The (010) facet of CoWP (Pnma) (film 5.6 angstroms in thickness) was studied in DFT-PBEsol, where its work function equals 4.95 eV.

Within PBEsol+D3, an atomically thin sheet of As2Te3 (C2/m) (4-layer) (remark: doubtful) is found to have a m_h* (harmonic average over directions) of 0.722 mₑ.

Experiment gives undoped SiO2 (amorphous, fused silica) a band gap of 9.0 eV (298 K). A Sn atom occupying a Si lattice site in SiO2 (P6_322) (on 1 of 12 sublattice sites) was studied in PBE0@PBE, where its theoretical largest gap near E_F equals 6.726 eV and its theoretical highest occupied to lowest unoccupied eigenvalue gap equals 6.726 eV.

MgCd5 (P-62m) was studied in DFT-PBEsol, where its volume equals 20.6 Å3/atom.

Fe3CoPtNi (P3m1) was studied in PET-OMat-S (machine-learned potential), where its C44 equals 46.02 GPa, its polycrystalline Poisson's ratio ν (Hill average) equals 0.364, its longitudinal acoustic velocity (polycrystalline average) equals 4.740 km s⁻¹, its polycrystalline transverse sound velocity equals 2.192 km s⁻¹ and its Debye temperature derived from elastic moduli equals 319.1 K.

Within HSE06@PBE, MgZnAl4O8 (P1) is found to have a theoretical largest gap near E_F of 5.079 eV and a theoretical highest occupied to lowest unoccupied eigenvalue gap of 5.079 eV.

Within DFT-PBE, the (11-20) facet of KYS2 (R-3m) (film 4.1 angstroms in thickness) is found to have an E_vac − E_VBM of 5.33 eV.

Ce3HfO8 (Pm-3m) was studied in HSEsol (remark: doubtful: it includes the strain energy of another functional's geometry), where its mixing energy relative to CeO2 and HfO2 in the Fm-3m structure equals 45.53 meV per atom.

Within PBE+D3(BJ), an atomically thin sheet of InS (P6_3/mmc) (3-layer) is found to have an E_vac − E_CBM of 4.83 eV.

Within DFT-PBE, a neutral Si vacancy (6-fold site) in Pt2Si3 (P6_3/mmc) (40 atoms per supercell) is found to have a mean density of states in a window of roughly ±0.4 eV centred on E_F of 0.296 states/eV per atom.

The (010) facet of Sc2Sb2SeTe5 (Cm) (film 8.0 angstroms in thickness) was studied in DFT-PBEsol, where its avg. NN distance r_NN equals 2.750 angstrom, its extent of the slab's atomic coordinates along the surface normal equals 7.853 angstrom and its min. internuclear distance equals 2.593 angstrom.

The (010) facet of Ge5STe4 (Cm) (film 6.2 angstroms in thickness) was studied in DFT-PBE, where its E_vac − E_VBM equals 4.97 eV.

In2AlPAs2 (Cm) was studied in DFT (LDA), where its theoretical bandgap energy equals 0.26 eV.

Pb4Te3Se (Pm-3m) was studied in GFN1-xTB (tight binding) (remark: doubtful: the cell and its end members may not have kept one structure), where its mixing energy relative to PbSe and PbTe in the Fm-3m structure equals 26.64 meV per atom.

A Ce atom occupying a Si lattice site in β-Si3N4 (on 1 of 12 sublattice sites) was studied in PET-OMat-S (machine-learned potential), where its substitutional energy equals 2.67 eV.

Within SevenNet-0 (machine-learned potential), the (110) surface of L10 MnGa (P4/mmm) (9.6 Å film) is found to have a γ_surf of 1.32 J m⁻².

Within DFT-PBEsol, In4Sb3As (P-43m) (remark: doubtful: it includes the strain energy of another functional's geometry) is found to have a formation enthalpy of -0.08 eV per atom.

The (11-20) facet of ilmenite-type CdSnO3 (film 11.0 angstroms in thickness) was studied in DFT-r2SCAN, where its γ_surf equals 1.35 J m⁻².

Within PET-OMat-S (machine-learned potential), a neutral Si-on-Sn antisite in SnSi5 (P31m) (36-atom cell, Si-rich) is found to have a formation energy E_f of 0.18 eV.

Sc2GaN3 (I4/mmm) was studied in DFT-PBEsol, where its volume equals 10.7 Å3/atom.

Within WC, the (11-20) facet of HgZnTe2 (R3m) (film 8.9 angstroms in thickness) (remark: doubtful: it includes the strain energy of another functional's geometry) is found to have a γ_surf of 0.27 J m⁻².

GePb3C3Sn (Pmm2) was studied in r²SCAN+rVV10, where its mean density of states in a window of roughly ±0.4 eV centred on E_F equals 0.153 states/eV per atom.

Within PBEsol+D3(BJ), KNaTe (Pnma) (remark: doubtful: it includes the strain energy of another functional's geometry) is found to have a formation enthalpy of -0.99 eV per atom.

Within DFT-PBE, a Cd atom occupying an Al lattice site (site 1 of 7) in Al13Os4 (C2/m) (7.69% Cd substitution) is found to have a unit cell dimension a of 18.21 angstrom, a b-axis length of 4.203 angstrom, a unit-cell parameter c of 7.801 angstrom, a mean dopant-site bond length (CN = 10) of 2.939 angstrom and a ΔV_atom/V_atom of 2.381 %.

Within PET-OMAD-S (machine-learned potential), the (100) facet of PbFCl-type BaHCl (film 4.4 angstroms in thickness) is found to have a γ_surf of 0.40 J m⁻².

Within DFT-PBE, the (110) surface of Ta2MoCo (Fm-3m) (6.7 Å film) is found to have a work function of 4.60 eV.

TaNbAsP (Pc) was studied in BLYP, where its theoretical bandgap energy equals 0.00 eV.

As measured, TaNO (P21/c) has a volume of 10.66 Å³/atom (diffraction). beta-TaNO was studied in DFT-PBEsol, where its volume equals 10.6 Å3/atom.

Within HSE06@PBE, the (100) surface of Ba2CdAs2 (Cmc21) (6.8 Å film) is found to have a theoretical minimum direct band gap of 1.337 eV.

The (110) facet of CuInAl (F-43m) (film 10.8 angstroms in thickness) was studied in DFT-PBE (remark: doubtful), where its mean density of states in a window of roughly ±0.2 eV centred on E_F equals 0.337 states/eV per atom.

Rb2KF3 (C2/c) was studied in PBE+D3(BJ) (remark: doubtful: it includes the strain energy of another functional's geometry), where its mixing energy relative to KF and RbF in the Fm-3m structure equals 5.872 meV per atom.

The (100) facet of IrCoNiSi6 (Imm2) (film 7.6 angstroms in thickness) was studied in DFT-PBE, where its mean density of states in a window of roughly ±0.2 eV centred on E_F equals 0.440 states/eV per atom.